First-principles data

According to DFT (PBEsol), Bi1 C2 Ga1 Sc6 in P4/mmm, tetragonal (uniaxial strain ε = +3% along [001]) has a lattice parameter a of 4.457 Å, a lattice parameter c of 9.194 Å, a ρ of 5.205 g/cm3, a mean nearest-neighbour distance of 2.426 Å, a smallest first-neighbour distance of scandium of 2.232 Å and a maximum first-shell bond length around scandium of 2.303 Å. At the PBE+D3(BJ) level, Al1 B3 N4 in Imm2, orthorhombic (pressurized to 4 GPa) shows a lattice parameter a of 2.625 Å, a b of 12.16 Å, a lattice parameter c of 4.690 Å, a ρ of 2.561 g/cm3, a mean nearest-neighbour distance of 1.493 Å and a smallest first-neighbour distance of aluminum of 1.656 Å. According to DFT (PBEsol), δ-AuSn in P6_3/mmc, hexagonal (pressurized to 1 GPa) has a lattice parameter a of 4.319 Å, a lattice parameter c of 5.524 Å, a ρ of 11.75 g/cm3, a mean nearest-neighbour distance of 2.806 Å, a smallest first-neighbour distance of gold of 2.762 Å and a maximum first-shell bond length around gold of 2.850 Å. When AuSn (NiAs type, P63/mmc) at ambient pressure is measured, a = 4.31, c = 5.51 Å. When AuSn (P63/mmc) at ambient pressure is measured, the density is 11.833 g/cm³ (287.8 K, specific gravity of alloy at this composition). At the DFT-LDA level, Mo1 Ni1 Si1 in F-43m, cubic shows a lattice parameter a of 5.503 Å, a ρ of 7.282 g/cm3 and a mean nearest-neighbour distance of 2.383 Å. At the DFT (PBEsol) level, ordered W0.5Mo0.5O3 in Amm2, orthorhombic ((001) in-plane biaxial strain of +1%) shows a lattice parameter a of 7.466 Å, a b of 5.542 Å, a lattice parameter c of 5.464 Å, a ρ of 5.520 g/cm3, a mean nearest-neighbour distance of 1.795 Å and a smallest first-neighbour distance of molybdenum of 1.739 Å. According to DFT (PBEsol), Hf1 O4 V1 in P4/mmm, tetragonal has a lattice parameter a of 3.453 Å, a lattice parameter c of 4.854 Å, a ρ of 8.419 g/cm3, a mean nearest-neighbour distance of 2.090 Å, a smallest first-neighbour distance of oxygen of 2.080 Å and a maximum first-shell bond length around oxygen of 2.536 Å. At the PBE+D3(BJ) level, Nb1 S1 Se7 W3 in P3m1, trigonal (uniaxial strain ε = +2% along [1-100]) shows a lattice parameter a of 3.343 Å, a lattice parameter c of 25.19 Å, a ρ of 8.477 g/cm3, a mean nearest-neighbour distance of 2.529 Å, a smallest first-neighbour distance of tungsten of 2.430 Å and a maximum first-shell bond length around tungsten of 2.564 Å. According to DFT (PBE), In2GaAlO6 in R3 (+1% uniaxial strain along [0001]) has a lattice parameter a of 5.255 Å, a lattice parameter c of 13.94 Å, a ρ of 6.313 g/cm3, a mean nearest-neighbour distance of 1.977 Å, a smallest first-neighbour distance of oxygen of 1.907 Å and a maximum first-shell bond length around oxygen of 2.289 Å. According to DFT (PBE), Au3 K3 Sb2 in R-3m, rhombohedral (uniaxial strain ε = +1.5% along [0001]) has a lattice parameter a of 6.349 Å, a lattice parameter c of 22.06 Å, a ρ of 6.157 g/cm3, a mean nearest-neighbour distance of 3.088 Å, a smallest first-neighbour distance of gold of 2.702 Å and a maximum first-shell bond length around gold of 2.702 Å. Experimentally, unstrained Au3 K3 Sb2 (R-3m) has a = 6.198, c = 21.52 Å (diffraction). According to DFT (r2SCAN), TiNb3O8 in Immm has a lattice parameter a of 5.940 Å, a b of 6.728 Å, a lattice parameter c of 6.877 Å, a ρ of 5.493 g/cm3, a mean nearest-neighbour distance of 1.978 Å and a smallest first-neighbour distance of niobium of 1.995 Å. At the DFT (r2SCAN) level, Cr1 Mo1 O6 in Amm2, orthorhombic ((001) in-plane biaxial strain of -0.75%) shows a lattice parameter a of 6.794 Å, a b of 5.745 Å, a lattice parameter c of 5.778 Å, a ρ of 3.592 g/cm3, a mean nearest-neighbour distance of 1.684 Å and a smallest first-neighbour distance of chromium of 1.591 Å. At the DFT (PBEsol) level, B2 MnPt in Pm-3m (remark: not the ground state) shows a lattice parameter a of 3.082 Å, a ρ of 14.18 g/cm3 and a mean nearest-neighbour distance of 2.669 Å. At the DFT (PBEsol) level, Cr2 Te4 V1 in C2/m, monoclinic ((001) in-plane biaxial strain of -2%) shows a lattice parameter a of 13.23 Å, a b of 3.818 Å, a lattice parameter c of 6.883 Å, a ρ of 7.279 g/cm3, a mean nearest-neighbour distance of 2.663 Å and a smallest first-neighbour distance of chromium of 2.651 Å. According to DFT (PBEsol), Al1 Cu2 La1 O4 in C2/m, monoclinic (pressurized to 10 GPa) has a lattice parameter a of 11.21 Å, a b of 3.123 Å, a lattice parameter c of 5.832 Å, a ρ of 5.851 g/cm3 and a mean nearest-neighbour distance of 1.863 Å. According to rev-vdW-DF2, N2 Ni1 Pb2 in I4/mmm, tetragonal (pressurized to 4 GPa) has a lattice parameter a of 3.729 Å, a lattice parameter c of 11.71 Å, a ρ of 10.22 g/cm3, a mean nearest-neighbour distance of 2.023 Å, a smallest first-neighbour distance of nickel of 1.764 Å and a maximum first-shell bond length around nickel of 1.764 Å. According to DFT (PBEsol), α-cristobalite-like carbon dioxide in P4_12_12, tetragonal ((001) in-plane biaxial strain of -1.2%) has a lattice parameter a of 3.980 Å, a lattice parameter c of 5.636 Å, a ρ of 3.274 g/cm3, a mean nearest-neighbour distance of 1.376 Å, a smallest first-neighbour distance of oxygen of 1.376 Å and a maximum first-shell bond length around oxygen of 1.409 Å. Measurements on unstrained CO2 (solid, Pa-3) find a density of 1.56 g/cm³ (solid). According to DFT (PBEsol), C3 Sn5 in R3m, rhombohedral (pressurized to 2 GPa) has a lattice parameter a of 3.091 Å, a lattice parameter c of 52.14 Å, a ρ of 7.270 g/cm3, a mean nearest-neighbour distance of 2.188 Å and an average distance from the Sn site to its first coordination shell of 2.276 Å. At the DFT (PBE) level, zhangpeishanite (BaFCl) ((001) in-plane biaxial strain of +0.8%) shows a lattice parameter a of 4.462 Å, a lattice parameter c of 7.255 Å, a ρ of 4.409 g/cm3, a mean nearest-neighbour distance of 2.858 Å, a smallest first-neighbour distance of barium of 2.676 Å and a maximum first-shell bond length around barium of 2.676 Å. As measured, unstrained BaFCl (tetragonal, P4/nmm) has a density of 4.51 g/cm³ (291 K). As measured, unstrained BaFCl (PbFCl type, P4/nmm) has a = 4.391 Å. According to DFT (r2SCAN), Ir3Ge7-type molybdenum antimonide has a lattice parameter a of 9.620 Å, a ρ of 8.507 g/cm3, a mean nearest-neighbour distance of 2.811 Å, a smallest first-neighbour distance of antimony of 2.796 Å and a maximum first-shell bond length around antimony of 3.094 Å. Experiment gives it a = 9.569 Å (cubic Ir3Ge7-type, 300 K, powder X-ray diffraction). At the DFT (PBE) level, Sr2RhO4 (distrontium rhodate) in I4/mmm, tetragonal (pressurized to 3 GPa) shows a lattice parameter a of 3.898 Å, a lattice parameter c of 12.64 Å, a ρ of 5.915 g/cm3, a mean nearest-neighbour distance of 2.115 Å, a smallest first-neighbour distance of rhodium of 1.949 Å and a maximum first-shell bond length around rhodium of 2.058 Å. In experiments on Sr2RhO4 (K2MgF4 type, I4/mmm) at ambient pressure, a = 3.85, c = 12.9 Å. At the DFT (PBE) level, ordered CsSn2Cl2.5Br2.5 in Cm, monoclinic (uniaxial strain ε = +1.2% along [100]) shows a lattice parameter a of 12.22 Å, a b of 15.73 Å, a lattice parameter c of 8.555 Å, a ρ of 3.773 g/cm3, a mean nearest-neighbour distance of 2.823 Å and a smallest first-neighbour distance of cesium of 3.716 Å. At the DFT (PBEsol) level, ordered CoGe0.25Si0.75 in R3, rhombohedral shows a lattice parameter a of 6.271 Å, a lattice parameter c of 7.732 Å, a ρ of 7.428 g/cm3, a mean nearest-neighbour distance of 2.320 Å, a smallest first-neighbour distance of silicon of 2.309 Å and a maximum first-shell bond length around silicon of 2.773 Å. According to rev-vdW-DF2, S2 Se2 Sn1 V1 in P3m1, trigonal has a lattice parameter a of 3.577 Å, a lattice parameter c of 11.80 Å, a ρ of 4.975 g/cm3 and a mean nearest-neighbour distance of 2.530 Å. At the DFT (PBE) level, PbH2 (lead dihydride) in P4_2/mnm, tetragonal (pressurized to 16 GPa) shows a lattice parameter a of 4.359 Å, a lattice parameter c of 3.780 Å, a ρ of 9.674 g/cm3, a mean nearest-neighbour distance of 2.053 Å and a mean distance d_avg of the 6 nearest atoms from the Pb site of 2.119 Å. At the PBE+U level, Mn1 O4 Pb1 in P2_1/c, monoclinic shows a lattice parameter a of 6.910 Å, a b of 7.554 Å, a lattice parameter c of 8.754 Å and a lattice parameter β (conventional cell) of 126.4 °. At the PBE+D3(BJ) level, ordered W0.5Mo0.5Te2 in P-6m2, hexagonal shows a lattice parameter a of 3.497 Å, a lattice parameter c of 13.71 Å, a ρ of 9.035 g/cm3 and a mean nearest-neighbour distance of 2.720 Å. At the DFT (PBE) level, ordered In0.5Ga1.5O3 in Cm, monoclinic ((001) in-plane biaxial strain of +4.5%) shows a lattice parameter a of 13.38 Å, a b of 3.320 Å, a lattice parameter c of 5.892 Å, a ρ of 5.487 g/cm3, a mean nearest-neighbour distance of 1.929 Å and a smallest first-neighbour distance of gallium of 1.843 Å. At the DFT (PBE) level, Co1 Fe2 Mn1 in R3m, rhombohedral (remark: doubtful) shows a lattice parameter a of 2.485 Å, a lattice parameter c of 24.46 Å, a ρ of 8.591 g/cm3, a mean nearest-neighbour distance of 2.462 Å, a smallest first-neighbour distance of manganese of 2.439 Å and a maximum first-shell bond length around manganese of 2.488 Å. At the DFT-LDA level, Mn1 Mo1 N2 in P6_3/mmc, hexagonal shows a lattice parameter a of 2.799 Å, a lattice parameter c of 10.38 Å, a ρ of 8.440 g/cm3 and a mean nearest-neighbour distance of 2.052 Å. At the DFT (PBE) level, La1 O2 S1 Ti1 in P4/mmm, tetragonal (pressurized to 4 GPa) shows a lattice parameter a of 3.973 Å, a lattice parameter c of 4.722 Å, a ρ of 5.590 g/cm3, a mean nearest-neighbour distance of 2.226 Å, a smallest first-neighbour distance of lanthanum of 2.809 Å and a maximum first-shell bond length around lanthanum of 3.085 Å. At the DFT (PBE) level, CuInGeS4 in I-4 (-1.2% biaxial strain in the (001) plane) shows a lattice parameter a of 5.562 Å, a lattice parameter c of 10.37 Å, a ρ of 3.927 g/cm3, a mean nearest-neighbour distance of 2.306 Å, a smallest first-neighbour distance of indium of 2.505 Å and a maximum first-shell bond length around indium of 2.505 Å. Experimentally, unstrained CuInGeS4 (tetragonal) has a density of 4.09 g/cm³ (calculated from X-ray cell). At the rev-vdW-DF2 level, C in R-3m (+1.6% biaxial strain in the (0001) plane) shows a lattice parameter a of 2.505 Å, a lattice parameter c of 20.62 Å, a ρ of 2.136 g/cm3, a mean nearest-neighbour distance of 1.446 Å, a smallest first-neighbour distance of carbon of 1.446 Å and a maximum first-shell bond length around carbon of 1.446 Å. Experimentally, unstrained C (phase not stated) has a density of 3.52 g/cm³ (denser of two forms listed).